{"compound": "Ni3RhSb4Sr2", "space_group": "C222, #21", "method": "HSE06 hybrid DFT", "average DOS within approximately ±0.4 eV of the Fermi level [states/eV per atom]": 0.431}
{"compound": "alpha-tellurium dioxide", "space_group": "P4_12_12, #92", "system": "point defect Cd_{Te}, 1 out of 16", "method": "r2SCAN meta-GGA", "cell length a [Å]": 4.875, "c-axis lattice parameter [Å]": 7.495, "doped-site bond distance d_avg, averaged over the 4 nearest neighbours [Å]": 2.279, "change in average atomic volume [%]": -1.489}
{"compound": "A15 trimolybdenum silicide", "system": "point defect Rh_{Mo}, 1 out of 24", "method": "r2SCAN meta-GGA", "ΔE_sub [eV]": 0.75}
{"compound": "HfZr2TiS8", "space_group": "Cm", "system": "neutral S vacancy (site 6 of 8), 24-atom cell, from the pure elements", "method": "r2SCAN meta-GGA", "remark": "doubtful: it includes the strain energy of another functional's geometry", "E_form [eV]": 3.86}
{"compound": "Nb3Te", "space_group": "Pm-3n, #223", "system": "point defect Se_{Te}, x_Se = 25%", "method": "HSEsol", "average DOS within approximately ±0.4 eV of the Fermi level [states/eV per atom]": 0.441}
{"compound": "Mo4Si3V", "space_group": "I4/mcm, #140", "method": "HSE06 hybrid DFT", "average DOS within approximately ±0.4 eV of the Fermi level [states/eV per atom]": 0.456}
{"compound": "cadmium gallate (CdGa2O4)", "space_group": "Ama2, #40", "method": "r2SCAN+D3(BJ)", "theoretical widest gap in the density of states around EF [eV]": 1.673, "theoretical ε(lowest unoccupied) − ε(highest occupied) [eV]": 1.673, "lab value": "CdGa2O4 (Fd-3m): band gap = 3.5 eV (powder, diffuse reflectance)"}
{"compound": "AsGa3In2Sb4", "space_group": "Imm2, #44", "system": "(010) face, 4.4-Å-thick slab", "method": "GGA-PBEsol", "E_surf [J m⁻²]": 0.44}
{"compound": "Cu3GaZr2", "space_group": "Fmmm, #69", "method": "GGA-PBEsol", "average DOS within approximately ±0.4 eV of the Fermi level [states/eV per atom]": 0.554}
{"compound": "In2PSb", "space_group": "P1, #1", "system": "point defect V_{In}^{×} (site 2 of 4), 32-site supercell, all Δμ = 0 relative to the elemental phases", "method": "r2SCAN meta-GGA", "E_form [eV]": 2.88}
{"compound": "Cu5NiPt4", "system": "thin (100)-oriented layer, about 13 Å thick, orientation given in the ordered crystal's axes, with silver in place of the outermost copper", "method": "GGA-PBEsol", "work function φ [eV]": 4.83}
{"compound": "NpO5Se", "system": "2D sheet", "method": "HSE06 hybrid DFT", "ionization potential [eV]": 8.06}
{"compound": "copper aluminate spinel", "system": "point defect Cu_{Al}^{×}, supercell size: 28 atoms", "method": "HSE06 hybrid DFT", "remark": "doubtful: the run may have ended in a false, metastable or unconverged electronic or spin state", "total spin moment ms of the cell [μB]": 2, "highest spin magnetic moment among all atomic sites [μB]": 0.973}
{"compound": "GaLiO4Zn2", "space_group": "I-42m, #121", "system": "point defect Cu_{Zn}, 1 out of 8", "method": "HSE06 hybrid DFT", "total spin moment ms of the cell [μB]": 1}
{"compound": "Ti13Si3", "space_group": "Pmm2", "system": "neutral Ti vacancy (site 7 of 9), 32-atom cell, Si-rich", "method": "r2SCAN+rVV10", "E_form [eV]": 1.25}
{"compound": "CsI6Rb2Y", "space_group": "R3, #146", "system": "point defect Te_{I} (site 1 of 2), 1 out of 18", "method": "HSE06 hybrid DFT", "theoretical widest gap in the density of states around EF [eV]": 2.319, "theoretical ε(lowest unoccupied) − ε(highest occupied) [eV]": 1.443, "total spin moment ms of the cell [μB]": 1, "highest spin magnetic moment among all atomic sites [μB]": 0.607}
{"compound": "CrIr2", "space_group": "P-62m, #189", "system": "point defect V_{Ir}^{×} (12-fold site), supercell size: 27 atoms", "method": "r2SCAN meta-GGA", "average outward breathing displacement of the defect's nearest neighbours [Å]": -0.038, "maximum host-atom displacement [Å]": 0.096}
{"compound": "AgS3ScSn", "space_group": "Cmcm, #63", "method": "GGA-PBEsol", "electron effective mass [m0]": 0.38}
{"compound": "Al2Cd9O24Zn13", "space_group": "P31m, #157", "system": "intermediate defect pair", "method": "r2SCAN meta-GGA", "cell length a [Å]": 5.750, "c-axis lattice parameter [Å]": 22.26, "shortest Al–Al distance [Å]": 5.056}
{"compound": "In4Al2P3As3", "space_group": "R3", "method": "MS0", "electron effective mass [m0]": 0.09}
{"compound": "Ir2PdTi3", "space_group": "P4/mmm, #123", "system": "point defect V_{Ir}^{×}, supercell size: 24 atoms", "method": "r2SCAN meta-GGA", "average outward breathing displacement of the defect's nearest neighbours [Å]": -0.041, "maximum host-atom displacement [Å]": 0.196}
{"compound": "C3Cr2Ta2", "space_group": "P-1, #2", "system": "point defect Zr_{Ta}, 1 out of 10", "method": "GGA-PBEsol", "ΔE_sub [eV]": -0.54}
{"compound": "HgS3Zn2", "space_group": "P2_1, #4", "system": "point defect Bi_{Hg}, 1 out of 4", "method": "r2SCAN+D4", "ΔE_sub [eV]": 1.21}
{"compound": "FeGeMn", "space_group": "P31m, #157", "method": "BEEF-vdW", "average DOS within approximately ±0.4 eV of the Fermi level [states/eV per atom]": 0.761, "degree of spin polarisation around EF [%]": -36.17, "highest spin magnetic moment among all atomic sites [μB]": 3.081}